DFT results

Formula  Space group  System  Theory  Remark  Result  experiment
Y2Ni3MnGe4  P-4m2  -  MS-PBEl  -  magnetic moment per atom 0.32 μB/atom  -
elpasolite Cs2AgBiBr6  -  under 4.5 GPa pressure  LDA  -  CBM effective mass 0.27 m0  -
V3BC3  Imm2, No. 44  -  r²SCAN  -  lattice constant a 2.750 Å; length of lattice vector b 3.304 Å; c-axis length 12.28 Å; mass density 5.943 g/cm³; ⟨dNN⟩ 1.877 Å  -
Pt6Zn3Al2Ga  Cmmm, No. 65  -  PBEsol  -  Debye temperature from elastic constants 310.8 K  -
KCoO2  R-3m  -  PET-MAD-S 1.6+D3(BJ) (machine-learned potential)  -  volume 10.9 Å3/atom  KCoO2 (P4/nmm): volume 14.36 Å³/atom (diffraction)
Li5HCl4  I4/mmm, No. 139  uniaxially strained by +2% along [110], zero transverse strain  HSE06  -  calculated direct band gap 5.825 eV; elastic strain energy 0.892 meV/atom; stress along the uniaxial loading direction (positive for tension) 1.014 GPa  -
Zn4GaAlO7  P6_3/mmc, No. 194  -  LDA  doubtful: it includes the strain energy of another functional's geometry  ΔHf -2.25 eV per atom  -
C2H6Ca  P21/c  -  r2SCAN+D3(BJ)  -  mean bond length between the Ca site and its 2 nearest neighbours 2.428 Å  -